When cubic rubidium hexaiodoplatinate(IV) is calculated with PBE, the volume is 42.8 Å³ per atom. In the lab, it shows a volume of 39.20 Å³/atom (diffraction).
We ran PET-MAD-S 1.6 (machine-learned potential) on rhombohedral Mo3W (R-3m) (+1.2% uniaxial strain along [1-100]) and found that its volume is 16.0 Å³ per atom.